Computed values

orthorhombic LiSrAs(010) slab in Pnma, 11.2-Å-thick slab / DFT (PBEsol) / electron affinity 2.0 eV
monoclinic PdNb2Te6 in C2/m / optB88-vdW / density of states within about 0.2 eV of the Fermi level 0.304 states/eV per atom
Nb2Co3Cu in Ama2, (110) surface, 8.5 Å film / vdW-DF2 (remark: doubtful) / work function 4.5 eV
triclinic RbCdSbBr5Cl in P1 / r2SCAN meta-GGA / volume 37 Å³/atom
orthorhombic Mn6Co5Pt in Immm / SevenNet-0 (machine-learned potential) / volume 13 Å³/atom
B2 MnPd / r2SCAN meta-GGA / density of states within about 0.4 eV of the Fermi level 0.477 states/eV per atom / largest spin moment on one atom 4.177 μB; vs measured: MnPd (CuAuI type, P4/mmm): ordered moment 4.4 μB (for Mn, 298 K, neutron diffraction)
orthorhombic Rb2K2Zn2SiGe in Amm2 / vdW-DF2 / elastic Debye temperature 153.9 K
cubic ZnO2 in Pa-3, selenium at the oxygen position (Se_{O}), 1 out of 32 / r2SCAN meta-GGA / theoretical widest gap near the Fermi level 2.454 eV / theoretical gap between filled and empty levels 2.454 eV; vs measured: ZnO2 (Pa-3): band gap 4.5 eV (nanostructure, optical measurement)
monoclinic TaVN in Cm / r2SCAN meta-GGA / volume 12 Å³/atom
tetragonal Lu2SnTe in I-42d / r2SCAN meta-GGA / formation energy -0.6 eV/atom
cubic PbNbF6(110) slab in Fm-3m, 9.4-Å-thick slab / DFT (PBEsol) / surface energy 0.2 J/m2
orthorhombic Sr5Tl3 in Fmmm, neutral thallium-site vacancy (V_{Tl}) (site 1 of 3), Tl-rich case, periodic cell with 32 atoms / AM05 (remark: doubtful: it includes the strain energy of another functional's geometry) / formation energy 1.8 eV
MgRh2Al in P4/mmm, (110) surface, 6.4 Å film / HSE06 hybrid DFT (remark: doubtful) / density of states within about 0.2 eV of the Fermi level 0.414 states/eV per atom
monoclinic In3Ga2P4Sb(010) slab in Cm, 4.1-Å-thick slab / TM / electron affinity 3.6 eV
orthorhombic TiNb5Mo6 in Immm, neutral titanium antisite on the molybdenum site (Ti_{Mo}) (next to 7 Nb and 1 Ti), 24 atoms per supercell, pure elements as reference / r2SCAN+SOC (remark: doubtful: it includes the strain energy of another functional's geometry) / formation energy 0.2 eV
tetragonal Hf4CuP(101) slab in P4/mcc, 6.0-Å-thick slab / BEEF-vdW (remark: doubtful: it includes the strain energy of another functional's geometry) / surface energy 2.0 J/m2
monoclinic Ta3V3O13 in Cm, sulfur at the oxygen position (S_{O}) (site 12 of 13), 1 out of 26 / DFT (PBEsol) (remark: doubtful: it relaxed to a cell whose proportions differ from the given one's by over 8%) / substitution energy 4.6 eV
orthorhombic LaCoAl in Pbcm / r2SCAN+rVV10 / formation energy -0.3 eV/atom
YBiO2I2, selenium at the iodine position (Se_{I}) (next to 1 Bi, 4 I, 4 O and 4 Y) in a sheet, 1 out of 8 / r2SCAN meta-GGA / lattice constant a 3.962 Å / height between the outermost atoms 6.131 Å / mean distance from the doped site to its 13 nearest neighbours 3.450 Å / change in area per atom -0.432 %
monoclinic W3Se5Te in Cm / rev-vdW-DF2 / hole mass (harmonic mean over directions) 0.983 m_e
CeTeCl, (001) film, approx. thickness 8 Å, O instead of the outermost Te / HSE06 hybrid DFT / net magnetic moment 0.3 μB/atom
MoReS4, neutral molybdenum-site vacancy (V_{Mo}) (site 1 of 2) in a sheet, 36-atom supercell / DFT-LDA (remark: doubtful: a missing or small moment may come from starting with too little spin, or none) / work function 5.1 eV
tetragonal Rb2MgMnF6 in P4/mmm, silver at the magnesium position (Ag_{Mg}), 1 out of 4 / r2SCAN meta-GGA (remark: not the ground state) / substitution energy 6.5 eV
ZrRuAl in Cmcm, neutral Ru vacancy, 36-atom cell, from the pure elements / DFT (PBEsol) / formation energy 2.3 eV
monoclinic ZrTaSn2Se8 in P2/m, sheet, 1 monolayer / rMS-RPBEl (remark: doubtful) / work function 5.3 eV
orthorhombic BaCoSi2 in Pmmn, yttrium at the barium position (Y_{Ba}), 1 out of 8 / MS1 / density of states within about 0.4 eV of the Fermi level 0.508 states/eV per atom
TaV5Rh2 in P-4m2, neutral Ta-on-Rh antisite, 32-atom cell / DFT (PBEsol) / density of states within about 0.4 eV of the Fermi level 0.938 states/eV per atom
V2FeGa in Ama2, neutral V-on-Ga antisite, 32-atom cell, from the pure elements / r2SCAN meta-GGA / formation energy 0.8 eV
BaIrO3 in C2/c, Ca substituting for Ba (10-fold site), 1 in 6 / HSE06 hybrid DFT (remark: doubtful: it includes the strain energy of another functional's geometry) / substitution energy 0.3 eV
BaCaPt2Ga2 in P-3m1, Hf substituting for Ca, 1 in 4 / HSE06 hybrid DFT / substitution energy -0.4 eV
trigonal Pt2AuTe3 in P-3m1 / SOGGA / density of states within about 0.4 eV of the Fermi level 0.413 states/eV per atom
orthorhombic MgHg3Se2Te2 in Pmm2, aluminum at the mercury position (Al_{Hg}) (next to 2 Se and 2 Te), 1 out of 12 / HSE06 hybrid DFT / theoretical widest gap near the Fermi level 0.475 eV / theoretical gap between filled and empty levels 0.000 eV